DFT results

Task: estimate the revTPSS result for Cl on the N site (Cl_N) (site 1 of 2) in HfZr2CN2 (space group Imm2) (Cl doping level: 25%).
Answer: density of states within about 0.4 eV of the Fermi level 0.286 states/eV per atom

Q: What does PBEsol give for As substituting for Ge (next to 3 Ge and 1 Si) in Ge2Si (space group P3m1) (under +4.5% of biaxial strain in the (0001) plane ({111} on the underlying cubic axes), 25% As)?
A: The calculated gap between filled and empty levels is 0.000 eV.

Q: What does rVV10 give for a two-dimensional (2D) nanosheet of AlGa2N3 (space group Fmm2) (2-layer slab)?
A: The calculated band gap is 1.8 eV.
When AlGa2N3 (alloy, P63mc) is measured, the band gap is 4.09 eV (film, photoluminescence peak).

Task: estimate the PBE result for neutral interstitial C (C_i) in rock salt TaC (32-atom simulation cell, C-rich chemical potentials).
Answer: defect formation energy 5.4 eV

Task: estimate the HSE06 result for a two-dimensional (2D) nanosheet of SnSb2Te4 (space group R-3m) (number of layers: 1).
Answer: calculated band gap 0.8 eV

Task: estimate the PBEsol result for AlIn3C2O2 (space group P3m1) (remark: doubtful: the cell and its end members may not have kept one structure).
Answer: energy of mixing from In2CO and Al2CO in the P3m1 structure 129.1 meV/atom

Q: What does PBE give for a neutral vacancy on the N sublattice (V_N) (next to 6 Ti) in ZrTi2N3 (space group P-3m1) (simulation box of 24 atoms)?
A: The density of states within about 0.4 eV of the Fermi level is 0.438 states/eV per atom.

Task: estimate the r2SCAN+D3(BJ) result for a two-dimensional (2D) nanosheet of In2TeSe (space group C2/m) (number of layers: 1).
Answer: mean electron mass 0.45 electron masses

Task: estimate the rVV10 result for a two-dimensional (2D) nanosheet of MnFePBr (space group Pmm2) (4-layer slab).
Answer: net moment 1.0 μB per atom

Task: estimate the MACE-MPA-0 (machine-learned potential) result for La3LuO6 (space group R-3).
Answer: energy of formation -3.7 eV per atom

Q: What does LAK give for a (111)-oriented pyrite-type MgTe2 surface (space group Pa-3) (slab thickness = 4.1 Å)?
A: The work function is 4.7 eV.

Task: estimate the HSE06 result for a (111)-oriented Ba2Si surface (space group Fm-3m) (slab thickness = 18.5 Å) (remark: doubtful: the step to a band edge, which was taken from another method's bands, may not hold here).
Answer: electron affinity 1.6 eV